First-principles data

crystal & symmetry & case & measured & theory & remark & volume per atom [Å^3/atom] \\
\hline
AgInSn & F-43m & - & - & PET-OMat-S (machine-learned potential) & - & 27 \\
C8H10N2 & P21/c & - & volume = 9.35 Å³/atom (295 K, diffraction) & r2SCAN+D3(BJ) & - & 9 \\
MgAl2O4 spinel & Fd-3m & -1.5% uniaxial strain along [111] & unstrained MgAl2O4 (Fd-3m): volume = 9.45 Å³/atom (diffraction) & rigid-ion Morse (force field) & - & 9 \\
CrCo7 & P-6m2 & - & - & LDA & doubtful & 10 \\
MgV2TaO6 & R3 & - & - & CHGNet 0.3.0 (machine-learned potential) & - & 11 \\
Fe6In2SnPb3 & Imm2 & pressure: 6 GPa & - & r2SCAN & not the ground state & 18 \\
WSi4C5 & R3m & - & - & MACE-MPA-0 (machine-learned potential) & - & 11 \\
Zn2SnSiAs4 & I-4 & - & - & SCAN0 & - & 23 \\
Ta2FeZn & P4/mmm & - & - & AM05 & - & 15 \\
rock-salt yttrium nitride & - & (111) in-plane biaxial strain of -0.5% & unstrained YN (Fm-3m): volume = 14.50 Å³/atom (diffraction) & LDA & - & 14 \\
SrCu7O12 & Im-3 & - & - & MACE-MPA-0 (machine-learned potential) & - & 10 \\
CsMoSeO6 & P312 & - & - & MACE-MPA-0 (machine-learned potential) & - & 18 \\
Pb4SbAsBr2 & I-4m2 & - & - & WC & - & 32 \\
selenium & Cmcm & - & Se (P21/c): volume = 28.47 Å³/atom (173 K, diffraction) & rev-vdW-DF2 & - & 29 \\
Hf3ZrSb2As2 & P-3m1 & +1.5% biaxial strain in the (10-10) plane & - & PET-OMAD-S (machine-learned potential) & - & 22 \\
C2H6Hg2O6S2 & C2/c & pressure: 3 GPa & - & rVV10 & - & 11 \\